Within SevenNet-0 (machine-learned potential), 4H-ZnS ((0001) in-plane biaxial strain of +2.4%) is found to have a volume of 20.9 Å³ per atom. As measured, unstrained ZnS (4-layer polytype, P63mc) has a volume of 19.81 Å³/atom (diffraction). Within DFT (r2SCAN), Cd₂HfO₄ (space group Pbam) is found to have a mean electron mass of 0.27 electron masses. Within DFT (PBEsol), HfTiO4 (space group P21/c) (remark: doubtful) is found to have a lowest optical phonon at the zone centre (negative if imaginary) of -152.4 cm⁻¹. CdGeAs₄P₂ (space group P6̄m2) was studied in LAK, where its density of states within about 0.2 eV of the Fermi level equals 0.320 states/eV per atom. rock-salt HfN was studied in BLYP, where its volume equals 12.1 Å³ per atom. When it is measured, the volume is 11.53 Å³/atom (diffraction). Within DFT (r2SCAN), Pb₂HfTiO₆ (space group Amm2) (remark: doubtful: it includes the strain energy of another functional's geometry) is found to have an energy of formation of -2.73 eV per atom. Within DFT (PBE), MgOsP₂ (space group R3m) is found to have a volume of 21.0 Å³ per atom. In₃AlO₆ (space group R3) ((101̄0) in-plane biaxial strain of -2%) was studied in DFT (LDA), where its volume equals 11.0 Å³ per atom. Ga₃AlN₄ (space group P3m1) was studied in GFN1-xTB (tight binding), where its volume equals 12.8 Å³ per atom. HfSnS4 (space group P-3m1) (+1.6% uniaxial strain along [11-20]) was studied in GW (G0W0 from PBE), where its computed smallest direct gap equals 2.518 eV. Ta₂NbC₃ (space group P6̄m2) (uniaxial [0001] strain of -2%) was studied in DFT (PBEsol), where its volume equals 12.8 Å³ per atom. Ba2SrTi3O9 (space group P3m1) was studied in rigid-ion Morse (force field) (remark: doubtful), where its elastic constant C44 equals 76.97 GPa, its Poisson's ratio (Hill average) equals 0.270, its longitudinal speed of sound in a polycrystal equals 7.044 km/s, its transverse speed of sound in a polycrystal equals 3.956 km/s and its elastic Debye temperature equals 563.6 K. IrCo3 (space group Cmmm) (-3% biaxial strain in the (001) plane) was studied in DFT (PBEsol), where its lattice constant a equals 4.912 Å, its lattice constant b equals 6.864 Å, its lattice constant c equals 2.612 Å, its density equals 13.91 g/cm³, its mean distance to the nearest neighbour equals 2.456 Å and its shortest distance from Ir to its first shell of neighbours equals 2.456 Å. Within BLYP, hcp Sn (space group P63/mmc) is found to have a density of states within about 0.2 eV of the Fermi level of 0.643 states/eV per atom. Within rev-vdW-DF2, Si₄C₃Ge (space group Pmm2) (under 8 GPa) is found to have a computed band gap of 0.00 eV. AuInSn (space group P3m1) was studied in PET-OMat-S (machine-learned potential) (remark: doubtful: it relaxed to a cell whose proportions differ from the given one's by over 8%), where its elastic constant C11 equals 47.83 GPa, its elastic constant C12 equals 39.89 GPa, its elastic constant C13 equals 41.15 GPa, its elastic constant C33 equals 60.03 GPa and its elastic constant C44 equals 15.89 GPa. Within LDA (VWN), a sheet of PtSe2 (+1% uniaxial strain in its plane, at right angles to a shortest lattice vector, other dimensions held) (remark: doubtful) is found to have a hole mass (harmonic mean over directions) of 3.134 m_e. TiCu (space group P6₃/mmc) was studied in MACE-MPA-0 (machine-learned potential), where its elastic constant C11 equals 97.11 GPa, its elastic constant C12 equals 106.0 GPa, its elastic constant C13 equals 78.18 GPa, its elastic constant C33 equals 143.1 GPa and its elastic constant C44 equals 23.27 GPa. Within DFT (PBE), Re₂N (space group P6₃/mmc) is found to have a volume of 11.6 Å³ per atom. CdZnSiO₄ (space group Pmc2₁) (under 4 GPa) was studied in WC, where its computed smallest direct gap equals 1.788 eV. Within PBE+D3(BJ), CuSnO₂ (space group P4/nmm) is found to have a volume of 14.4 Å³ per atom. ZrPtS₂Se₂ (space group Pm) was studied in DFT (LDA) (remark: doubtful: it includes the strain energy of another functional's geometry), where its energy of formation equals -0.93 eV per atom. SnGeSSe (space group Pmc2₁) was studied in r²SCAN+rVV10, where its mean electron mass equals 0.34 electron masses. Within GFN1-xTB (tight binding), WMo3S6Se2 (space group Pm) (remark: doubtful: it relaxed to a cell whose proportions differ from the given one's by over 8%) is found to have a bulk modulus of 54 GPa.